DFT results

According to GGA-PBEsol, CdPbO3 [#155] has a density of 8.708 g/cm³, a mean distance to the nearest neighbour of 2.197 Å, a lattice constant a of 5.713 Å, a lattice constant c of 14.88 Å and a mean distance from the Pb site to its 6 nearest neighbours of 2.213 Å.
At the GGA-PBE level, La2ScGaO6 [#123] (remark: doubtful: it includes the strain energy of another functional's geometry) shows an energy of formation of -3.0 eV per atom.
At the GGA-PBEsol level, ordered Ga0.5Al0.5P0.5As0.5 [#25] (+1% biaxial strain in the (001) plane) shows a volume of 22 Å³ per atom.
At the GGA-PBEsol level, Sc2MoN2O2 [#187] (on the lattice of Y2MoN2O2) shows a net moment of 0.1 μB per atom.
According to rSCAN, Ga3PAs2 [#156] has a hole mass (harmonic mean over directions) of 0.153 m_e.
According to HSE06@PBE, InGa2N3 [#156] has a calculated band gap of 1.4 eV.
Measurements on MnSbS2Br (C2/m) find a = 12.669, b = 3.851, c = 9.585 Å (diffraction, on the paper's own axes). At the GGA-PBEsol level, MnSbS2Br [#12] (spins ferromagnetic) shows a lattice constant a of 12.40 Å, a lattice constant b of 3.811 Å, a lattice constant c of 9.295 Å, a density of 4.851 g/cm³, a mean distance to the nearest neighbour of 2.522 Å and a β of the conventional cell of 91.56 °.
Measurements on CdS (F-43m) find a band gap of 2.42 eV (sphalerite, 298 K). According to GGA-PBEsol, cubic CdS [#216] has a calculated band gap of 1.0 eV.
According to GGA-PBEsol, LuInN2 [#123] has a volume of 13 Å³ per atom.
At the MACE-MPA-0 (machine-learned potential) level, Fe3Ir4Ni2Si3 [#164] shows a volume of 13 Å³ per atom.
According to r²SCAN, CaSnPb2 [#123] has a density of states within about 0.2 eV of the Fermi level of 0.330 states/eV per atom.
According to GGA-PBE, WVS2Te2 [#156] (+4.5% biaxial strain in the (0001) plane) (remark: doubtful: it includes the strain energy of another functional's geometry) has an energy relative to the unstrained cell of 2.960 meV/atom.
At the rigid-ion Morse (force field) level, CuAlO2 [Pna21] (+2% biaxial strain in the (010) plane) (remark: doubtful: it relaxed to a cell whose proportions differ from the given one's by over 8%) shows an energy relative to the unstrained cell of 4.649 meV/atom and a mean in-plane stress, positive in tension of 4.252 GPa.
In experiments on Fe (bcc, Im-3m), the shear modulus is 81 GPa. In experiments on Fe (ferrite (bcc), Im-3m), the Young's modulus is 211 GPa (293 K, dynamic technique). At the GGA-PBEsol level, Fe [#225] (remark: doubtful) shows a density of states within about 0.2 eV of the Fermi level of 1.599 states/eV per atom, a mean Fermi velocity of 3.787 10⁵ m/s, a shear modulus (Hill average) of 196.4 GPa, a Young's modulus (Hill average) of 489.9 GPa, an elastic constant C11 of 480.9 GPa and an elastic constant C12 of 244.2 GPa.
According to GGA-PBE, double perovskite MgLa2TiO6 (at 6 GPa) has a hole mass (harmonic mean over directions) of 1.156 m_e.
According to PET-MAD-S 1.6 (machine-learned potential), PbGeSi14 [#111] has a shear modulus (Hill average) of 48.81 GPa, a Young's modulus (Hill average) of 121.6 GPa, an elastic constant C11 of 127.5 GPa, an elastic constant C12 of 55.53 GPa, an elastic constant C13 of 55.86 GPa and an elastic constant C33 of 128.2 GPa.